DFT results

Calculations on Mg6Mo [Fm-3m, no. 225] with MS-PBEl yield a cell volume per atom of 22 A^3/atom.
Calculations on Cs2H5In [P4/mmm, no. 123] with vdW-DF2 yield a cell volume per atom of 24 A^3/atom.
Calculations on AgCoCu [I4mm, no. 107] (under 8 GPa) with hybrid DFT (HSE06) yield a cell volume per atom of 13 A^3/atom.
With DFT (PBEsol), we obtain for tetragonal zircon BiVO4 [I41/amd] (+1.5% uniaxial strain along [001]) a cell volume per atom of 14 A^3/atom. As measured, unstrained BiVO4 (I41/amd) has a volume of 14.63 Å³/atom (diffraction).